When ordered Si0.5Sn0.5 in I-4m2 is calculated with GGA-PBE, the lattice parameter a is 5.363 angstrom, the unit-cell edge length c is 3.048 angstrom, the density ρ is 5.561 g/cm³ and the avg. NN distance rNN is 2.788 angstrom.
We ran rev-vdW-DF2 on PdWS3Se in P3m1 (at 3 GPa) and found that its lattice parameter a is 3.347 angstrom, its unit-cell edge length c is 11.10 angstrom, its density ρ is 7.176 g/cm³, its avg. NN distance rNN is 2.422 angstrom, its shortest W nearest-neighbour distance is 2.439 angstrom and its d_max from W to its first coordination shell is 2.441 angstrom.
We ran GGA-PBEsol on RuNi2Cu2 in C2/m (+3% biaxial strain in the (100) plane) and found that its lattice parameter a is 8.022 angstrom, its length of lattice vector b is 3.653 angstrom, its unit-cell edge length c is 5.830 angstrom, its density ρ is 9.811 g/cm³, its avg. NN distance rNN is 2.466 angstrom and its shortest Ni nearest-neighbour distance is 2.485 angstrom.
When SnSi4C3Ge2 in P3m1 (at 5 GPa) is calculated with GGA-PBEsol, the lattice parameter a is 3.411 angstrom, the unit-cell edge length c is 14.54 angstrom, the density ρ is 4.674 g/cm³, the avg. NN distance rNN is 1.990 angstrom, the shortest Si nearest-neighbour distance is 1.849 angstrom and the d_max from Si to its first coordination shell is 2.037 angstrom.
When Ba2ScTaO6 in P4/mmm is calculated with GGA-PBEsol, the lattice parameter a is 4.085 angstrom, the unit-cell edge length c is 8.278 angstrom, the density ρ is 7.172 g/cm³, the avg. NN distance rNN is 2.163 angstrom, the shortest Sc nearest-neighbour distance is 2.042 angstrom and the d_max from Sc to its first coordination shell is 2.190 angstrom.
When GePb3C3Sn in Pmm2 (-0.75% uniaxial strain along [100]) is calculated with r²SCAN, the lattice parameter a is 3.759 angstrom, the length of lattice vector b is 7.931 angstrom, the unit-cell edge length c is 5.538 angstrom, the density ρ is 8.537 g/cm³, the avg. NN distance rNN is 2.329 angstrom and the shortest Sn nearest-neighbour distance is 2.236 angstrom.
When Ca3Mg3N4 in P2/m is calculated with GGA-PBE, the lattice parameter a is 5.746 angstrom, the length of lattice vector b is 3.781 angstrom, the unit-cell edge length c is 7.480 angstrom, the density ρ is 2.560 g/cm³, the avg. NN distance rNN is 2.141 angstrom and the ∠(a, c) of the conventional cell is 96.03 degrees.
We ran GGA-PBE on In2B2N3As in Cm (at 10 GPa) and found that its lattice parameter a is 11.97 angstrom, its length of lattice vector b is 3.248 angstrom, its unit-cell edge length c is 5.472 angstrom, its density ρ is 6.338 g/cm³, its avg. NN distance rNN is 1.733 angstrom and its shortest As nearest-neighbour distance is 2.082 angstrom.
When InAlO3 in R3c (+1.5% biaxial strain in the (0001) plane) is calculated with GGA-PBE, the lattice parameter a is 5.277 angstrom, the unit-cell edge length c is 13.38 angstrom, the density ρ is 5.860 g/cm³, the avg. NN distance rNN is 1.967 angstrom, the shortest O nearest-neighbour distance is 1.922 angstrom and the d_max from O to its first coordination shell is 2.314 angstrom.
When Sn2OF2 (C2/m) is measured, a = 9.296, b = 8.076, c = 5.074 Å (diffraction structure determination, on the paper's own axes). When unstrained Sn2OF2 (C2/m) is measured, the density is 5.11 g/cm³ (single crystal, measured density). When Sn2OF2 in C2/m (-1.5% uniaxial strain along [001]) is calculated with rev-vdW-DF2, the lattice parameter a is 9.294 angstrom, the length of lattice vector b is 7.928 angstrom, the unit-cell edge length c is 5.102 angstrom, the density ρ is 5.198 g/cm³, the avg. NN distance rNN is 2.134 angstrom and the shortest O nearest-neighbour distance is 2.077 angstrom.
We ran GGA-PBEsol on ScCu2PS2 in I4/mmm and found that its lattice parameter a is 3.668 angstrom, its unit-cell edge length c is 15.82 angstrom, its density ρ is 4.169 g/cm³, its avg. NN distance rNN is 2.389 angstrom, its shortest S nearest-neighbour distance is 2.290 angstrom and its d_max from S to its first coordination shell is 2.583 angstrom.
Experiment gives unstrained SiO2 (low quartz (α quartz), P3121) a = 4.913, c = 5.405 Å. Experiment gives unstrained SiO2 (α-quartz (low quartz), P3121) a density of 2.65 g/cm³. When alpha-quartz SiO2 in P3_121 (+1.2% biaxial strain in the (0001) plane) is calculated with GGA-PBEsol, the lattice parameter a is 5.018 angstrom, the unit-cell edge length c is 5.445 angstrom, the density ρ is 2.521 g/cm³, the avg. NN distance rNN is 1.621 angstrom, the shortest O nearest-neighbour distance is 1.621 angstrom and the d_max from O to its first coordination shell is 1.624 angstrom.
We ran GGA-PBEsol on ordered In0.4Al0.6As in I-4m2 and found that its lattice parameter a is 4.132 angstrom, its unit-cell edge length c is 29.16 angstrom, its density ρ is 4.572 g/cm³, its avg. NN distance rNN is 2.501 angstrom, its shortest Al nearest-neighbour distance is 2.471 angstrom and its d_max from Al to its first coordination shell is 2.483 angstrom.
When TiSiO4 in I4_1md (at 4.5 GPa) is calculated with GGA-PBE, the lattice parameter a is 6.196 angstrom, the unit-cell edge length c is 5.735 angstrom, the density ρ is 4.223 g/cm³, the avg. NN distance rNN is 1.795 angstrom, the shortest O nearest-neighbour distance is 1.747 angstrom and the d_max from O to its first coordination shell is 1.976 angstrom.
When BiSbSeTe2 in C2/m (+0.8% biaxial strain in the (100) plane) is calculated with r²SCAN+D3(BJ), the lattice parameter a is 20.38 angstrom, the length of lattice vector b is 4.282 angstrom, the unit-cell edge length c is 7.429 angstrom, the density ρ is 6.864 g/cm³, the avg. NN distance rNN is 3.003 angstrom and the shortest Sb nearest-neighbour distance is 2.959 angstrom.
We ran GGA-PBE on ordered LiTa0.5Nb0.5O3 in R3 (+1.2% biaxial strain in the (0001) plane) and found that its lattice parameter a is 5.251 angstrom, its unit-cell edge length c is 13.87 angstrom, its density ρ is 5.773 g/cm³, its avg. NN distance rNN is 1.950 angstrom, its shortest Ta nearest-neighbour distance is 1.915 angstrom and its d_max from Ta to its first coordination shell is 2.118 angstrom.
We ran GGA-PBEsol on ordered Ca3AsCl1.5Br1.5 in Pmmm (-1.5% biaxial strain in the (001) plane) and found that its lattice parameter a is 5.637 angstrom, its length of lattice vector b is 5.749 angstrom, its unit-cell edge length c is 11.61 angstrom, its density ρ is 3.250 g/cm³, its avg. NN distance rNN is 2.826 angstrom and its shortest Br nearest-neighbour distance is 2.818 angstrom.
We ran GGA-PBE on CuNi in P-6m2 and found that its lattice parameter a is 2.511 angstrom, its unit-cell edge length c is 4.174 angstrom, its density ρ is 8.908 g/cm³, its avg. NN distance rNN is 2.511 angstrom, its shortest Ni nearest-neighbour distance is 2.511 angstrom and its d_max from Ni to its first coordination shell is 2.541 angstrom.
Measurements on Ta2VO6 (P42/mnm) find a = 4.667, c = 9.129 Å (diffraction). We ran GGA-PBEsol on Ta2VO6 in P42/mnm (spins alternating (001) planes) and found that its lattice parameter a is 4.767 angstrom, its unit-cell edge length c is 8.952 angstrom, its density ρ is 8.308 g/cm³ and its avg. NN distance rNN is 1.998 angstrom.
We ran GGA-PBEsol on ordered Sc0.6In0.4N in R-3m (-3.6% uniaxial strain along [0001]) and found that its lattice parameter a is 3.260 angstrom, its unit-cell edge length c is 37.51 angstrom, its density ρ is 6.271 g/cm³, its avg. NN distance rNN is 2.242 angstrom, its shortest In nearest-neighbour distance is 2.298 angstrom and its d_max from In to its first coordination shell is 2.299 angstrom.
When La2ScAlO6 in R-3 is calculated with GGA-PBEsol, the lattice parameter a is 5.556 angstrom, the unit-cell edge length c is 13.36 angstrom, the density ρ is 6.218 g/cm³ and the avg. NN distance rNN is 2.024 angstrom.
We ran GGA-PBEsol on ordered Ge0.5Si0.5O2 in C222_1 and found that its lattice parameter a is 7.075 angstrom, its length of lattice vector b is 7.080 angstrom, its unit-cell edge length c is 7.013 angstrom, its density ρ is 3.114 g/cm³ and its avg. NN distance rNN is 1.649 angstrom.
We ran GGA-PBE on ScLuO3 in P3m1 (+2.4% biaxial strain in the (0001) plane) and found that its lattice parameter a is 3.568 angstrom, its unit-cell edge length c is 5.560 angstrom, its density ρ is 7.258 g/cm³, its avg. NN distance rNN is 2.173 angstrom, its shortest Sc nearest-neighbour distance is 2.081 angstrom and its d_max from Sc to its first coordination shell is 2.101 angstrom.
When BaMgHfTiO6 in F-43m is calculated with GGA-PBEsol, the lattice parameter a is 8.014 angstrom, the density ρ is 6.246 g/cm³ and the avg. NN distance rNN is 2.137 angstrom.
When ordered W0.75Mo0.25O3 in I4mm (at 2 GPa) is calculated with r²SCAN, the lattice parameter a is 7.494 angstrom, the unit-cell edge length c is 7.895 angstrom, the density ρ is 6.288 g/cm³, the avg. NN distance rNN is 1.818 angstrom, the shortest W nearest-neighbour distance is 1.741 angstrom and the d_max from W to its first coordination shell is 1.899 angstrom.
We ran GGA-PBEsol on yavapaiite-type BaGeP2O8 (-3% uniaxial strain along [100]) and found that its lattice parameter a is 7.752 angstrom, its length of lattice vector b is 5.134 angstrom, its unit-cell edge length c is 7.744 angstrom, its density ρ is 4.330 g/cm³, its avg. NN distance rNN is 1.663 angstrom and its shortest P nearest-neighbour distance is 1.521 angstrom.
We ran GGA-PBEsol on TiMoAl4 in Amm2 and found that its lattice parameter a is 3.953 angstrom, its length of lattice vector b is 3.847 angstrom, its unit-cell edge length c is 12.00 angstrom, its density ρ is 4.583 g/cm³, its avg. NN distance rNN is 2.663 angstrom and its shortest Al nearest-neighbour distance is 2.649 angstrom.
We ran GGA-PBE on TiNbGe4 in F222 (-3% biaxial strain in the (001) plane) and found that its lattice parameter a is 4.901 angstrom, its length of lattice vector b is 8.439 angstrom, its unit-cell edge length c is 9.009 angstrom, its density ρ is 7.688 g/cm³, its avg. NN distance rNN is 2.651 angstrom and its shortest Nb nearest-neighbour distance is 2.672 angstrom.
As measured, unstrained MnTe (hexagonal, P63/mmc) has a density of 6 g/cm³ (298 K). We ran GGA-PBEsol on MnTe in Cmcm (+3% biaxial strain in the (001) plane) and found that its lattice parameter a is 4.048 angstrom, its length of lattice vector b is 7.568 angstrom, its unit-cell edge length c is 5.724 angstrom, its density ρ is 6.913 g/cm³, its avg. NN distance rNN is 2.787 angstrom and its shortest Te nearest-neighbour distance is 2.787 angstrom.
When FeCo2Ni in P4/mmm (+1.2% biaxial strain in the (001) plane) is calculated with GGA-PBEsol, the lattice parameter a is 2.474 angstrom, the unit-cell edge length c is 6.978 angstrom, the density ρ is 9.037 g/cm³, the avg. NN distance rNN is 2.458 angstrom, the shortest Fe nearest-neighbour distance is 2.474 angstrom and the d_max from Fe to its first coordination shell is 2.489 angstrom.
Experimentally, SrZrO3 (Pm-3m) has a = 4.154 Å (cubic perovskite) and a density of 5.48 g/cm³ (cubic perovskite, pycnometry). We ran GGA-PBE on cubic SrZrO3 in Pm-3m and found that its lattice parameter a is 4.175 angstrom, its density ρ is 5.176 g/cm³, its avg. NN distance rNN is 2.260 angstrom and its shortest Zr–X distance (X any atom) is 2.087 angstrom.
We ran GGA-PBE on Sr2TiRuO6 in I4/m and found that its lattice parameter a is 5.573 angstrom, its unit-cell edge length c is 7.921 angstrom, its density ρ is 5.673 g/cm³, its avg. NN distance rNN is 2.111 angstrom, its shortest O nearest-neighbour distance is 1.967 angstrom and its d_max from O to its first coordination shell is 1.991 angstrom.